Calculated properties

Within GGA-PBE, CeTi<sub>2</sub>Si<sub>2</sub> (space group I4/mmm, No. 139) is found to have a calculated band gap of 0.00 eV.

Within HSE, post-perovskite Al<sub>2</sub>O<sub>3</sub> is found to have a calculated band gap of 6.49 eV. Experimentally, Al2O3 (hR10, R-3c) has a band gap of 8.7 eV (ceramic, >99% purity).

Within HSE06 with spin-orbit coupling, AgAuCl2 (space group Pccm) is found to have a calculated band gap of 2.52 eV.

Within HSE, LiSi<sub>2</sub>N<sub>3</sub> (space group Cmc2<sub>1</sub>, No. 36) is found to have a calculated band gap of 6.51 eV. When it is measured, the optical gap is 6.4 eV (the energy of exciton creation, at an unstated temperature, by diffuse reflectance).

Within HSE, Lu(BF<sub>4</sub>)F<sub>2</sub> (space group Pca2<sub>1</sub>, No. 29) is found to have a calculated band gap of 9.88 eV.

K<sub>2</sub>BeTe<sub>2</sub> (space group Ibam, No. 72) was studied in HSE, where its calculated band gap equals 3.33 eV.

Within HSE, TbBiNb<sub>2</sub>O<sub>8</sub> (space group P2, No. 3) (remark: 4f levels left out) is found to have a calculated band gap of 3.76 eV.

Within GGA-PBEsol, BiCuO<sub>2</sub> (space group C2/m, No. 12) is found to have a calculated band gap of 0.61 eV.

Ca<sub>2</sub>Cu<sub>2</sub>P<sub>2</sub>H (space group P-6m2, No. 187) was studied in r²SCAN, where its calculated band gap equals 0.00 eV.

Sn<sub>4</sub>Se<sub>3</sub>Cl<sub>2</sub> (space group P-3m1, No. 164) was studied in HSE, where its calculated band gap equals 0.53 eV.

Y<sub>4</sub>PtTe<sub>3</sub> (space group Pm-3m, No. 221) was studied in r²SCAN, where its calculated band gap equals 0.00 eV.

Within r²SCAN, La<sub>2</sub>BiThO<sub>4</sub> (space group P4/mmm, No. 123) is found to have a calculated band gap of 0.00 eV.

Within r²SCAN, Na<sub>2</sub>Ca(CO<sub>3</sub>)<sub>2</sub> (space group P1, No. 1) is found to have a calculated band gap of 5.01 eV.

Ca<sub>2</sub>YOF<sub>5</sub> (space group P3m1, No. 156) was studied in HSE, where its calculated band gap equals 7.32 eV.

LuMgCd (space group P-6m2, No. 187) was studied in r2SCAN+rVV10, where its calculated band gap equals 0.00 eV.

AlSiTe<sub>3</sub> (space group P-31m, No. 162) was studied in HSE, where its calculated band gap equals 1.69 eV.

elpasolite Cs<sub>2</sub>NaScCl<sub>6</sub> was studied in HSE06+D3, where its calculated band gap equals 5.59 eV.

K<sub>5</sub>Ti<sub>3</sub>O<sub>6</sub>F<sub>5</sub> (space group P2<sub>1</sub>, No. 4) was studied in HSE, where its calculated band gap equals 2.81 eV.

Li2BeF4 (space group I-42m) was studied in HSE, where its calculated band gap equals 10.13 eV.

Fr<sub>4</sub>CdP<sub>2</sub> (space group R-3m, No. 166) (start: r²SCAN) was studied in GW (G0W0 from r2SCAN), where its calculated band gap equals 1.11 eV.

CaAlTeBr<sub>3</sub> (space group P3m1, No. 156) was studied in r2SCAN+D3, where its calculated band gap equals 3.11 eV.

K<sub>2</sub>Zr(BO<sub>3</sub>)<sub>2</sub> (space group R-3m, No. 166) was studied in HSE, where its calculated band gap equals 5.30 eV.

YBCl (space group Cmcm, No. 63) was studied in r2SCAN+rVV10, where its calculated band gap equals 0.00 eV.

Within HSE, MoO<sub>2</sub>Br<sub>2</sub> (space group Cc, No. 9) is found to have a calculated band gap of 2.19 eV.